Computed values

compound  symmetry  case  experiment  functional  remark  result
HfC  Fm-3m  constrained to the NbC lattice  -  r2SCAN meta-GGA  -  density of states within about 0.2 eV of the Fermi energy 0.123 states/eV per atom; free-carrier plasma energy averaged over all directions 3.684 eV; direction-averaged ρλ 27.57 10⁻¹⁶ Ω m²
TaMo2  I4/mmm  constrained to the TaNi2 lattice  -  DFT (PBE)  -  density of states within about 0.2 eV of the Fermi energy 0.606 states/eV per atom; Fermi velocity averaged over the Fermi surface 7.173 10⁵ m/s
ZrHg3  Pm-3m  -  -  TPSS  -  density of states within about 0.2 eV of the Fermi energy 0.816 states/eV per atom; Fermi velocity averaged over the Fermi surface 4.089 10⁵ m/s
bcc Nb  -  -  -  LDA (VWN)  -  density of states within about 0.2 eV of the Fermi energy 1.534 states/eV per atom; Fermi velocity averaged over the Fermi surface 5.605 10⁵ m/s
CaPd2Ge2  I4/mmm  -  -  DFT-LDA  -  density of states within about 0.2 eV of the Fermi energy 0.516 states/eV per atom
WMoC  R3m  -  -  r2SCAN meta-GGA  -  density of states within about 0.2 eV of the Fermi energy 0.460 states/eV per atom; Fermi velocity averaged over the Fermi surface 6.044 10⁵ m/s
TiAl2  P-3m1  -  -  DFT-LDA  -  density of states within about 0.2 eV of the Fermi energy 0.902 states/eV per atom; Fermi velocity averaged over the Fermi surface 3.944 10⁵ m/s
fcc Ca  -  -  -  r2SCAN meta-GGA  -  density of states within about 0.2 eV of the Fermi energy 1.186 states/eV per atom; Fermi velocity averaged over the Fermi surface 4.729 10⁵ m/s
B2 MgAg  Pm-3m  -  -  LDA (VWN)  -  density of states within about 0.2 eV of the Fermi energy 0.274 states/eV per atom; Fermi velocity averaged over the Fermi surface 13.32 10⁵ m/s
TaAl3  Cmmm  on the lattice of TaW3  -  DFT (PBE)  -  density of states within about 0.2 eV of the Fermi energy 0.488 states/eV per atom; Fermi velocity averaged over the Fermi surface 6.351 10⁵ m/s
LiAg  Pm-3m  constrained to the ScAg lattice  -  DFT (PBE)  -  density of states within about 0.2 eV of the Fermi energy 0.310 states/eV per atom
Ta2Re3  R-3m  -  -  r2SCAN meta-GGA  -  density of states within about 0.2 eV of the Fermi energy 0.570 states/eV per atom; GH 156.8 GPa; isotropic Young's modulus in the Voigt–Reuss–Hill (VRH) scheme 402.6 GPa; c11 525.7 GPa; c12 221.1 GPa; c13 195.6 GPa
gamma TiAl  -  under 4 GPa pressure  TiAl (γ, P4/mmm) at ambient pressure: shear modulus = 70.1 GPa, Young's modulus = 170 GPa (298 K, approximate)  DFT (PBEsol)  -  density of states within about 0.2 eV of the Fermi energy 0.900 states/eV per atom; Fermi velocity averaged over the Fermi surface 3.711 10⁵ m/s; GH 74.95 GPa; isotropic Young's modulus in the Voigt–Reuss–Hill (VRH) scheme 189.9 GPa; c11 225.2 GPa; c12 76.95 GPa
B2 RhAl  -  under uniaxial strain of -1.5% in the [111] direction  -  DFT-LDA  -  density of states within about 0.2 eV of the Fermi energy 0.248 states/eV per atom; Fermi velocity averaged over the Fermi surface 5.439 10⁵ m/s; free-carrier plasma energy averaged over all directions 4.993 eV; in-plane Drude plasma frequency 4.996 eV; Drude plasma frequency for light polarized along c 4.987 eV; direction-averaged ρλ 16.79 10⁻¹⁶ Ω m²
body-centered cubic Li  -  -  plasma energy = 6.4 eV (Drude fit to optical data)  DFT-LDA  -  density of states within about 0.2 eV of the Fermi energy 0.477 states/eV per atom; Fermi velocity averaged over the Fermi surface 8.188 10⁵ m/s; free-carrier plasma energy averaged over all directions 6.879 eV; direction-averaged ρλ 8.875 10⁻¹⁶ Ω m²
PtCuAl3  P3m1  on the lattice of CoCuAl3  -  DFT (PBEsol)  -  density of states within about 0.2 eV of the Fermi energy 0.197 states/eV per atom; free-carrier plasma energy averaged over all directions 5.663 eV; in-plane Drude plasma frequency 5.931 eV; Drude plasma frequency for light polarized along c 5.085 eV; direction-averaged ρλ 14.58 10⁻¹⁶ Ω m²; basal-plane ρλ 13.41 10⁻¹⁶ Ω m²
PtGe  P63mc  -  -  DFT (PBE)  doubtful  density of states within about 0.2 eV of the Fermi energy 0.336 states/eV per atom; Fermi velocity averaged over the Fermi surface 5.963 10⁵ m/s
HfZr2CN2  P-3m1  constrained to the HfNb2CN2 lattice  -  DFT (PBEsol)  -  density of states within about 0.2 eV of the Fermi energy 0.264 states/eV per atom; free-carrier plasma energy averaged over all directions 7.447 eV; in-plane Drude plasma frequency 7.585 eV; Drude plasma frequency for light polarized along c 7.161 eV; direction-averaged ρλ 8.473 10⁻¹⁶ Ω m²; basal-plane ρλ 8.184 10⁻¹⁶ Ω m²
hcp Cd  P63/mmc  +4.5% shear strain between [0001] and [11-20]  -  DFT (PBE)  -  density of states within about 0.2 eV of the Fermi energy 0.306 states/eV per atom; Fermi velocity averaged over the Fermi surface 12.11 10⁵ m/s; strain energy Es 0.514 meV/atom; σ_shear 0.310 GPa
rock-salt ScSb  Fm-3m  -  -  BLYP  -  density of states within about 0.2 eV of the Fermi energy 0.171 states/eV per atom; Fermi velocity averaged over the Fermi surface 5.850 10⁵ m/s
TiHfCN  P4/mmm  -  -  DFT (PBE)  -  density of states within about 0.2 eV of the Fermi energy 0.290 states/eV per atom; Fermi velocity averaged over the Fermi surface 6.772 10⁵ m/s
PbHg2  P6/mmm  -  -  DFT-LDA  -  density of states within about 0.2 eV of the Fermi energy 0.326 states/eV per atom; Fermi velocity averaged over the Fermi surface 11.44 10⁵ m/s
TiHfC2  P4/mmm  -  -  r2SCAN meta-GGA  -  density of states within about 0.2 eV of the Fermi energy 0.128 states/eV per atom; GH 188.9 GPa; isotropic Young's modulus in the Voigt–Reuss–Hill (VRH) scheme 451.8 GPa; c11 498.0 GPa; c12 130.3 GPa; c13 111.8 GPa
B2 RuAl  Pm-3m  -  -  r2SCAN meta-GGA  -  density of states within about 0.2 eV of the Fermi energy 0.749 states/eV per atom; Fermi velocity averaged over the Fermi surface 5.858 10⁵ m/s
LaCu2  P6/mmm  under 5 GPa pressure  -  optB88-vdW  -  density of states within about 0.2 eV of the Fermi energy 0.602 states/eV per atom; Fermi velocity averaged over the Fermi surface 5.450 10⁵ m/s
HfZrC2  R-3m  -  -  PBE+SOC  -  density of states within about 0.2 eV of the Fermi energy 0.138 states/eV per atom
β-LiAl  -  ε_biax = +2% in the (001) plane  -  DFT (PBEsol)  -  density of states within about 0.2 eV of the Fermi energy 0.171 states/eV per atom; Fermi velocity averaged over the Fermi surface 6.029 10⁵ m/s; free-carrier plasma energy averaged over all directions 3.193 eV; in-plane Drude plasma frequency 3.457 eV; Drude plasma frequency for light polarized along c 2.588 eV; direction-averaged ρλ 34.28 10⁻¹⁶ Ω m²
AlCu  R-3m  -  AlCu (body-centred orthorhombic): Young's modulus = 138 GPa  DFT (PBEsol)  -  density of states within about 0.2 eV of the Fermi energy 0.327 states/eV per atom; Fermi velocity averaged over the Fermi surface 9.245 10⁵ m/s; GH 45.56 GPa; isotropic Young's modulus in the Voigt–Reuss–Hill (VRH) scheme 121.3 GPa; c11 162.4 GPa; c12 105.0 GPa
bcc Na  -  ε_biax = +1% in the (110) plane  unstrained Na (Im-3m): plasma energy = 5.91 eV (from optical plasma edge, core polarisation neglected)  rVV10  -  density of states within about 0.2 eV of the Fermi energy 0.444 states/eV per atom; Fermi velocity averaged over the Fermi surface 10.90 10⁵ m/s; free-carrier plasma energy averaged over all directions 6.151 eV; direction-averaged ρλ 13.64 10⁻¹⁶ Ω m²
Pt2Ga3  P-3m1  -  -  DFT (PBE)  -  density of states within about 0.2 eV of the Fermi energy 0.235 states/eV per atom
LaVBN  P4/nmm  -  -  DFT (PBEsol)  -  density of states within about 0.2 eV of the Fermi energy 0.750 states/eV per atom; spin polarization around the Fermi energy -31.05 %; max. atomic spin moment ms 0.261 μB; GH 67.63 GPa; isotropic Young's modulus in the Voigt–Reuss–Hill (VRH) scheme 177.0 GPa; c11 224.2 GPa
TiMoSi  P3m1  -  -  DFT (PBE)  -  density of states within about 0.2 eV of the Fermi energy 0.636 states/eV per atom; Fermi velocity averaged over the Fermi surface 3.007 10⁵ m/s